Computed values

CaO2 (space group Pa-3) / r2SCAN / magnetic moment: 0.00 μB per atom
YPaPt$_{2}$ (space group Amm2) / r2SCAN / calculated band gap: 0.00 eV
CsLuI$_{4}$ (space group P2/c) / HSEsol / volume: 49.8 Å³ per atom
nickel(II) chromate (space group Cmcm) / HSE06 / volume: 11.7 Å³ per atom; vs expt.: volume 11.51 Å³/atom (diffraction)